Simulation summary

When monoclinic ordered HfSe1.5S1.5 [Pm] is calculated with Boltzmann equation in r2SCAN+D4, the off-diagonal fraction κ_OD/κ_L at room temperature (BTE, r2SCAN) is 1.09 %, the directionally averaged lattice thermal conductivity κ_L at room temperature from the r2SCAN phonon BTE is 8.09 W/mK, the r2SCAN+vdW average phonon linewidth-to-frequency ratio at room temperature is 1.1 %, the smallest principal value of the lattice thermal conductivity tensor at room temperature from the Boltzmann transport equation with r²SCAN is 0.88 W/mK and the κ_lat anisotropy (most conductive over least conductive direction) at room temperature in r2SCAN with a dispersion correction is 18.6.

We ran Boltzmann equation in r2SCAN on ZnBe3Te4 [P-43m] and found that its off-diagonal fraction κ_OD/κ_L at room temperature (BTE, r2SCAN) is 0.72 %, its ratio of largest to smallest principal lattice thermal conductivity at room temperature from the phonon Boltzmann equation at the r²SCAN level is 1.00, its smallest principal value of the lattice thermal conductivity tensor at room temperature from the Boltzmann transport equation with r²SCAN is 24.18 W/mK, its average frequency-normalised phonon broadening at room temperature at the r2SCAN level is 0.5 % and its directionally averaged lattice thermal conductivity κ_L at room temperature from the r2SCAN phonon BTE is 24.18 W/mK.

We ran Boltzmann equation in r2SCAN on tetragonal MgTa2O6 [P42/mnm] and found that its off-diagonal fraction κ_OD/κ_L at room temperature (BTE, r2SCAN) is 8.04 %, its mean relative phonon linewidth at room temperature (BTE, r2SCAN) is 3.06 % and its κ_l,avg at room temperature (r²SCAN) is 6.78 W/mK.

We ran Boltzmann equation in r2SCAN on pyrochlore Cd2Ta2O7 and found that its off-diagonal fraction κ_OD/κ_L at room temperature (BTE, r2SCAN) is 40.77 %, its ratio of largest to smallest principal lattice thermal conductivity at room temperature from the phonon Boltzmann equation at the r²SCAN level is 1.00, its smallest principal value of the lattice thermal conductivity tensor at room temperature from the Boltzmann transport equation with r²SCAN is 2.14 W/mK, its mean relative phonon linewidth at room temperature (BTE, r2SCAN) is 5.82 % and its κ_l,avg at room temperature (r²SCAN) is 2.14 W/mK.

When rhombohedral ordered Mg2Ge0.5Si0.5 [R-3m] is calculated with Boltzmann equation in r2SCAN, the off-diagonal fraction κ_OD/κ_L at room temperature (BTE, r2SCAN) is 3.26 %, the ratio of largest to smallest principal lattice thermal conductivity at room temperature from the phonon Boltzmann equation at the r²SCAN level is 1.11, the smallest principal value of the lattice thermal conductivity tensor at room temperature from the Boltzmann transport equation with r²SCAN is 6.41 W/mK, the mean relative phonon linewidth at room temperature (BTE, r2SCAN) is 1.29 %, the directionally averaged lattice thermal conductivity κ_L at room temperature from the r2SCAN phonon BTE is 6.89 W/mK and the r²SCAN κ_l,avg at room temperature and grain size d = 20 nm is 3.28 W/mK.

When zinc-blende ZnTe is calculated with Boltzmann equation in r2SCAN+rVV10, the off-diagonal fraction κ_OD/κ_L at room temperature (BTE, r2SCAN) is 0.71 %, the ratio of largest to smallest principal lattice thermal conductivity at room temperature from the phonon Boltzmann equation at the r²SCAN level is 1.00, the smallest principal value of the lattice thermal conductivity tensor at room temperature from the Boltzmann transport equation with r²SCAN is 20.58 W/mK, the mean relative phonon linewidth at room temperature (BTE, r2SCAN) is 1.07 % and the directionally averaged lattice thermal conductivity κ_L at room temperature from the r2SCAN phonon BTE is 20.58 W/mK. Measurements on it find a thermal conductivity of 18 W/(m K) (300 K).

When tetragonal ordered MgSn0.5Ge0.5As2 [I-4] is calculated with Boltzmann equation in r2SCAN+rVV10, the off-diagonal fraction κ_OD/κ_L at room temperature (BTE, r2SCAN) is 0.59 %, the ratio of largest to smallest principal lattice thermal conductivity at room temperature from the phonon Boltzmann equation at the r²SCAN level is 1.07, the smallest principal value of the lattice thermal conductivity tensor at room temperature from the Boltzmann transport equation with r²SCAN is 12.32 W/mK, the mean relative phonon linewidth at room temperature (BTE, r2SCAN) is 0.72 % and the direction-averaged lattice thermal conductivity κ_L at room temperature from dispersion-corrected r2SCAN is 12.6 W/mK.

We ran Boltzmann equation in r2SCAN+rVV10 on tetragonal ordered Mg0.5Cd0.25Zn0.25S [I-42m] and found that its off-diagonal fraction κ_OD/κ_L at room temperature (BTE, r2SCAN) is 1.41 %, its ratio of largest to smallest principal lattice thermal conductivity at room temperature from the phonon Boltzmann equation at the r²SCAN level is 1.33, its smallest principal value of the lattice thermal conductivity tensor at room temperature from the Boltzmann transport equation with r²SCAN is 7.87 W/mK, its mean relative phonon linewidth at room temperature (BTE, r2SCAN) is 1.24 %, its directionally averaged lattice thermal conductivity κ_L at room temperature from the r2SCAN phonon BTE is 9.61 W/mK and its average lattice thermal conductivity at room temperature for a grain size of 20 nm (r2SCAN+rVV10) is 2.51 W/mK.

We ran Boltzmann equation in r2SCAN+rVV10 on monoclinic Sr3Si2As4 [C2/c] and found that its off-diagonal fraction κ_OD/κ_L at room temperature (BTE, r2SCAN) is 6.00 %, its ratio of largest to smallest principal lattice thermal conductivity at room temperature from the phonon Boltzmann equation at the r²SCAN level is 1.42, its smallest principal value of the lattice thermal conductivity tensor at room temperature from the Boltzmann transport equation with r²SCAN is 3.09 W/mK, its mean relative phonon linewidth at room temperature (BTE, r2SCAN) is 1.00 %, its directionally averaged lattice thermal conductivity κ_L at room temperature from the r2SCAN phonon BTE is 3.65 W/mK and its average lattice thermal conductivity at room temperature for a grain size of 20 nm (r2SCAN+rVV10) is 1.614 W/mK.

When tetragonal Li2CaGeO4 [I-42m] is calculated with Boltzmann equation in r2SCAN, the off-diagonal fraction κ_OD/κ_L at room temperature (BTE, r2SCAN) is 4.52 %, the ratio of largest to smallest principal lattice thermal conductivity at room temperature from the phonon Boltzmann equation at the r²SCAN level is 1.55, the smallest principal value of the lattice thermal conductivity tensor at room temperature from the Boltzmann transport equation with r²SCAN is 5.67 W/mK, the mean relative phonon linewidth at room temperature (BTE, r2SCAN) is 1.87 % and the κ_l,avg at room temperature (r²SCAN) is 7.74 W/mK.

We ran Boltzmann equation in r2SCAN on triclinic Rb2Pb4O7 [P-1] and found that its off-diagonal fraction κ_OD/κ_L at room temperature (BTE, r2SCAN) is 15.76 %, its lattice thermal conductivity anisotropy κ_max/κ_min at room temperature (r2SCAN) is 3.14, its smallest principal value of the lattice thermal conductivity tensor at room temperature calculated with the r²SCAN functional is 0.96 W/mK, its average frequency-normalised phonon broadening at room temperature at the r2SCAN level is 2.9 % and its directionally averaged lattice thermal conductivity κ_L at room temperature from the r2SCAN phonon BTE is 1.68 W/mK.

We ran Boltzmann equation in r2SCAN on rhombohedral ordered Cd0.5Zn0.5Se0.5S0.5 [R3m] and found that its off-diagonal fraction κ_OD/κ_L at room temperature (BTE, r2SCAN) is 0.76 %, its ratio of largest to smallest principal lattice thermal conductivity at room temperature from the phonon Boltzmann equation at the r²SCAN level is 1.11, its smallest principal value of the lattice thermal conductivity tensor at room temperature from the Boltzmann transport equation with r²SCAN is 9.57 W/mK, its mean relative phonon linewidth at room temperature (BTE, r2SCAN) is 1.13 % and its κ_l,avg at room temperature (r²SCAN) is 10.29 W/mK.

We ran Boltzmann equation in r2SCAN on monoclinic HfO2 and found that its off-diagonal fraction κ_OD/κ_L at room temperature (BTE, r2SCAN) is 2.87 %, its ratio of largest to smallest principal lattice thermal conductivity at room temperature from the phonon Boltzmann equation at the r²SCAN level is 1.34, its smallest principal value of the lattice thermal conductivity tensor at room temperature from the Boltzmann transport equation with r²SCAN is 10.30 W/mK, its average frequency-normalised phonon broadening at room temperature at the r2SCAN level is 1.4 % and its κ_l,avg at room temperature (r²SCAN) is 12.34 W/mK. When it is measured, the thermal conductivity is 1.14 W/(m K) (monoclinic).

We ran Boltzmann equation in r2SCAN on CaGa2P2 [P63/mmc] and found that its off-diagonal fraction κ_OD/κ_L at room temperature (BTE, r2SCAN) is 2.25 %, its ratio of largest to smallest principal lattice thermal conductivity at room temperature from the phonon Boltzmann equation at the r²SCAN level is 1.38, its smallest principal value of the lattice thermal conductivity tensor at room temperature from the Boltzmann transport equation with r²SCAN is 7.80 W/mK, its mean relative phonon linewidth at room temperature (BTE, r2SCAN) is 0.87 % and its κ_l,avg at room temperature (r²SCAN) is 9.8 W/mK.

We ran Boltzmann equation in r2SCAN+rVV10 on 2H-WTe2 [P63/mmc] and found that its off-diagonal fraction κ_OD/κ_L at room temperature (BTE, r2SCAN) is 0.15 %, its κ_lat anisotropy (most conductive over least conductive direction) at room temperature in r2SCAN with a dispersion correction is 11.2, its smallest principal value of the lattice thermal conductivity tensor at room temperature from the Boltzmann transport equation with r²SCAN is 2.33 W/mK, its r2SCAN+vdW average phonon linewidth-to-frequency ratio at room temperature is 0.3 % and its directionally averaged lattice thermal conductivity κ_L at room temperature from the r2SCAN phonon BTE is 18.15 W/mK.

We ran Boltzmann equation in r2SCAN on thortveitite-type In2Si2O7 and found that its off-diagonal fraction κ_OD/κ_L at room temperature (BTE, r2SCAN) is 2.75 %, its lattice thermal conductivity anisotropy κ_max/κ_min at room temperature (r2SCAN) is 1.33, its smallest principal value of the lattice thermal conductivity tensor at room temperature calculated with the r²SCAN functional is 8.17 W/mK, its average frequency-normalised phonon broadening at room temperature at the r2SCAN level is 1.6 % and its directionally averaged lattice thermal conductivity κ_L at room temperature from the r2SCAN phonon BTE is 9.36 W/mK.

When Ge5Te6 [R-3m] is calculated with Boltzmann equation in r2SCAN+rVV10, the off-diagonal fraction κ_OD/κ_L at room temperature (BTE, r2SCAN) is 16.95 % and the mean relative phonon linewidth at room temperature (BTE, r2SCAN) is 2.46 %.

We ran Boltzmann equation in r2SCAN on tetragonal Li2BaSiTe4 [I-42m] and found that its off-diagonal fraction κ_OD/κ_L at room temperature (BTE, r2SCAN) is 3.74 %, its ratio of largest to smallest principal lattice thermal conductivity at room temperature from the phonon Boltzmann equation at the r²SCAN level is 1.31, its smallest principal value of the lattice thermal conductivity tensor at room temperature calculated with the r²SCAN functional is 1.60 W/mK, its mean relative phonon linewidth at room temperature (BTE, r2SCAN) is 2.55 % and its directionally averaged lattice thermal conductivity κ_L at room temperature from the r2SCAN phonon BTE is 1.93 W/mK.

When monoclinic ordered AgGaSe0.5S1.5 [C2] is calculated with Boltzmann equation in r2SCAN, the off-diagonal fraction κ_OD/κ_L at room temperature (BTE, r2SCAN) is 15.38 %, the ratio of largest to smallest principal lattice thermal conductivity at room temperature from the phonon Boltzmann equation at the r²SCAN level is 1.21, the smallest principal value of the lattice thermal conductivity tensor at room temperature from the Boltzmann transport equation with r²SCAN is 0.70 W/mK, the average frequency-normalised phonon broadening at room temperature at the r2SCAN level is 4.0 % and the κ_l,avg at room temperature (r²SCAN) is 0.764 W/mK.

We ran Boltzmann equation in r2SCAN+rVV10 on zinc-blende GaSb [F-43m] and found that its off-diagonal fraction κ_OD/κ_L at room temperature (BTE, r2SCAN) is 0.00 %, its ratio of largest to smallest principal lattice thermal conductivity at room temperature from the phonon Boltzmann equation at the r²SCAN level is 1.00, its smallest principal value of the lattice thermal conductivity tensor at room temperature from the Boltzmann transport equation with r²SCAN is 37.86 W/mK, its mean relative phonon linewidth at room temperature (BTE, r2SCAN) is 0.50 % and its directionally averaged lattice thermal conductivity κ_L at room temperature from the r2SCAN phonon BTE is 37.86 W/mK. In the lab, GaSb (F-43m) shows a thermal conductivity of 40 W/(m K) (300 K).

We ran Boltzmann equation in r2SCAN on rhombohedral Mo2O3 [R-3c] and found that its off-diagonal fraction κ_OD/κ_L at room temperature (BTE, r2SCAN) is 0.50 % and its mean relative phonon linewidth at room temperature (BTE, r2SCAN) is 0.47 %.

We ran Boltzmann equation in r2SCAN on stannite Ag2ZnSnS4 and found that its off-diagonal fraction κ_OD/κ_L at room temperature (BTE, r2SCAN) is 9.30 %, its ratio of largest to smallest principal lattice thermal conductivity at room temperature from the phonon Boltzmann equation at the r²SCAN level is 1.84, its smallest principal value of the lattice thermal conductivity tensor at room temperature from the Boltzmann transport equation with r²SCAN is 0.87 W/mK, its mean relative phonon linewidth at room temperature (BTE, r2SCAN) is 4.02 % and its κ_l,avg at room temperature (r²SCAN) is 1.4 W/mK.

We ran Boltzmann equation in r2SCAN on tetragonal AgCuIn10S16 [P-4m2] and found that its off-diagonal fraction κ_OD/κ_L at room temperature (BTE, r2SCAN) is 9.67 %, its ratio of largest to smallest principal lattice thermal conductivity at room temperature from the phonon Boltzmann equation at the r²SCAN level is 1.03, its smallest principal value of the lattice thermal conductivity tensor at room temperature from the Boltzmann transport equation with r²SCAN is 2.47 W/mK, its mean relative phonon linewidth at room temperature (BTE, r2SCAN) is 2.81 % and its directionally averaged lattice thermal conductivity κ_L at room temperature from the r2SCAN phonon BTE is 2.51 W/mK.

We ran Boltzmann equation in r2SCAN on fergusonite LuNbO4 [C2/c] and found that its off-diagonal fraction κ_OD/κ_L at room temperature (BTE, r2SCAN) is 8.41 %, its ratio of largest to smallest principal lattice thermal conductivity at room temperature from the phonon Boltzmann equation at the r²SCAN level is 1.37, its smallest principal value of the lattice thermal conductivity tensor at room temperature from the Boltzmann transport equation with r²SCAN is 4.04 W/mK, its mean relative phonon linewidth at room temperature (BTE, r2SCAN) is 2.54 % and its κ_l,avg at room temperature (r²SCAN) is 5 W/mK.

When RhTe6I3 [R-3c] is calculated with Boltzmann equation in r2SCAN+rVV10 (remark: relaxed again to a volume 9% larger than its try's), the off-diagonal fraction κ_OD/κ_L at room temperature (BTE, r2SCAN) is 12.00 %, the ratio of largest to smallest principal lattice thermal conductivity at room temperature from the phonon Boltzmann equation at the r²SCAN level is 3.91, the smallest principal value of the lattice thermal conductivity tensor at room temperature from the Boltzmann transport equation with r²SCAN is 0.46 W/mK, the mean relative phonon linewidth at room temperature (BTE, r2SCAN) is 2.30 % and the directionally averaged lattice thermal conductivity κ_L at room temperature from the r2SCAN phonon BTE is 0.90 W/mK.

When grossite CaAl4O7 is calculated with Boltzmann equation in r2SCAN, the off-diagonal fraction κ_OD/κ_L at room temperature (BTE, r2SCAN) is 7.00 %, the ratio of largest to smallest principal lattice thermal conductivity at room temperature from the phonon Boltzmann equation at the r²SCAN level is 1.53, the smallest principal value of the lattice thermal conductivity tensor at room temperature from the Boltzmann transport equation with r²SCAN is 7.98 W/mK, the mean relative phonon linewidth at room temperature (BTE, r2SCAN) is 1.18 % and the κ_l,avg at room temperature (r²SCAN) is 9.66 W/mK.

When ZnAlPSe [R3m] is calculated with Boltzmann equation in r2SCAN, the off-diagonal fraction κ_OD/κ_L at room temperature (BTE, r2SCAN) is 0.28 %, the ratio of largest to smallest principal lattice thermal conductivity at room temperature from the phonon Boltzmann equation at the r²SCAN level is 1.34, the smallest principal value of the lattice thermal conductivity tensor at room temperature from the Boltzmann transport equation with r²SCAN is 20.09 W/mK, the mean relative phonon linewidth at room temperature (BTE, r2SCAN) is 0.75 % and the κ_l,avg at room temperature (r²SCAN) is 24.6 W/mK.

We ran Boltzmann equation in r2SCAN on Ca3AlN3 [P21/c] and found that its off-diagonal fraction κ_OD/κ_L at room temperature (BTE, r2SCAN) is 20.93 %, its ratio of largest to smallest principal lattice thermal conductivity at room temperature from the phonon Boltzmann equation at the r²SCAN level is 1.12, its smallest principal value of the lattice thermal conductivity tensor at room temperature from the Boltzmann transport equation with r²SCAN is 3.20 W/mK, its mean relative phonon linewidth at room temperature (BTE, r2SCAN) is 2.50 %, its directionally averaged lattice thermal conductivity κ_L at room temperature from the r2SCAN phonon BTE is 3.35 W/mK and its r²SCAN κ_l,avg at room temperature and grain size d = 20 nm is 2.05 W/mK.

When tetragonal CsNa2AsO4 [I-42m] is calculated with Boltzmann equation in r2SCAN+rVV10, the off-diagonal fraction κ_OD/κ_L at room temperature (BTE, r2SCAN) is 15.00 %, the ratio of largest to smallest principal lattice thermal conductivity at room temperature from the phonon Boltzmann equation at the r²SCAN level is 1.23, the smallest principal value of the lattice thermal conductivity tensor at room temperature from the Boltzmann transport equation with r²SCAN is 1.49 W/mK, the mean relative phonon linewidth at room temperature (BTE, r2SCAN) is 4.60 % and the direction-averaged lattice thermal conductivity κ_L at room temperature from dispersion-corrected r2SCAN is 1.71 W/mK.

We ran Boltzmann equation in r2SCAN on rhombohedral Mg2GaSbO6 [R3] and found that its off-diagonal fraction κ_OD/κ_L at room temperature (BTE, r2SCAN) is 2.28 %, its ratio of largest to smallest principal lattice thermal conductivity at room temperature from the phonon Boltzmann equation at the r²SCAN level is 1.15, its smallest principal value of the lattice thermal conductivity tensor at room temperature calculated with the r²SCAN functional is 11.86 W/mK, its mean relative phonon linewidth at room temperature (BTE, r2SCAN) is 1.22 % and its directionally averaged lattice thermal conductivity κ_L at room temperature from the r2SCAN phonon BTE is 12.45 W/mK.

When monoclinic ordered BeGeAs1.5P0.5 [C2] is calculated with Boltzmann equation in r2SCAN, the off-diagonal fraction κ_OD/κ_L at room temperature (BTE, r2SCAN) is 0.00 %, the ratio of largest to smallest principal lattice thermal conductivity at room temperature from the phonon Boltzmann equation at the r²SCAN level is 1.04, the smallest principal value of the lattice thermal conductivity tensor at room temperature from the Boltzmann transport equation with r²SCAN is 40.35 W/mK, the mean relative phonon linewidth at room temperature (BTE, r2SCAN) is 0.30 % and the κ_l,avg at room temperature (r²SCAN) is 41.3 W/mK.

We ran Boltzmann equation in r2SCAN on tetragonal Sr3Ta2O8 [I41/a] and found that its off-diagonal fraction κ_OD/κ_L at room temperature (BTE, r2SCAN) is 30.03 % and its average frequency-normalised phonon broadening at room temperature at the r2SCAN level is 3.0 %.